PBEsol run on tetragonal PZT 50/50 (I4/m, no. 87) finished: lowest optical phonon at the zone centre (negative if imaginary) = -72.86 cm⁻¹, mean electronic relative permittivity = 7.588, long-wavelength refractive index (mean over directions) = 2.755, birefringence (extraordinary less ordinary index) = 0.022; vs experimental value: PbZr0.5Ti0.5O3 (alloy, P4mm): refractive index = 2.54 (film, ellipsometry at 633 nm); PbZr0.5Ti0.5O3 (perovskite, P4mm): electronic permittivity = 5.64 (film, spectroscopic ellipsometry)